- Pb3Zn2S4Se [R3m]: DFT-PBEsol volume per atom 22.1 Å³/atom
- Sc$_4$BAs$_2$ [#139]: PET-OMAD-S (machine-learned potential) volume per atom 19.0 Å³/atom
- cubic perovskite AgNiF$_3$: DFT-r2SCAN volume per atom 12.2 Å³/atom
- Pd$_2$AlSn [#14], -2.4% [001] uniaxial strain: r2SCAN+D3(BJ)-ATM volume per atom 17.1 Å³/atom
- TiGeSe [#129], -0.5% [100] uniaxial strain: CHGNet 0.3.0 (machine-learned potential) volume per atom 17.2 Å³/atom
- UFe2Si2 [I4/mmm, tetragonal], (001) biaxial strain, ε = +2.25%: SevenNet-l3i5 (machine-learned potential) volume per atom 14.8 Å³/atom
- Sc2PtCu2 [I4/mmm], -1.6% uniaxial strain along [110]: DFT-r2SCAN volume per atom 15.9 Å³/atom
- MnP-type VS: SevenNet-0 (machine-learned potential) volume per atom 13.5 Å³/atom; vs lab value: volume = 14.11 Å³/atom (diffraction)
- LaSiTe$_3$ [#162]: HSE06+D3 volume per atom 37.2 Å³/atom
- Sc$_5$Ni [#12], at a pressure of 4 GPa: DFT (LDA) volume per atom 18.6 Å³/atom
- Fr$_2$NiH$_4$ [#139], at a pressure of 4.5 GPa: r2SCAN+rVV10 volume per atom 18.9 Å³/atom
- hexagonal diamond (C): DFT-HSE06 volume per atom 5.6 Å³/atom; vs lab value: volume = 5.56 Å³/atom (diffraction)